DFT results

Experimentally, WS2 (R3m) has an ionisation energy of 5.74 eV (film, 1 layer). Calculations on a sheet of 3R-WS2 (R3m) (1 layer) with PBE yield a VBM depth below vacuum of 5.57 eV.
With revTPSS, we obtain for TiMoAl₆ (P1̄) a calculated band gap Eg of 0.00 eV.
With PBEsol, we obtain for Be₂CdZnTeSe₃ (Cm) an atomic volume of 22.0 A^3/atom.
Calculations on a two-dimensional structure of InAlS₃ (Cm) (2 layers thick) with PBE+D3(BJ) yield an average nearest-neighbor distance of 2.396 Å, a vertical height h between the lowest and highest atoms of 14.85 Å and an average spacing between neighboring layers of 8.946 Å.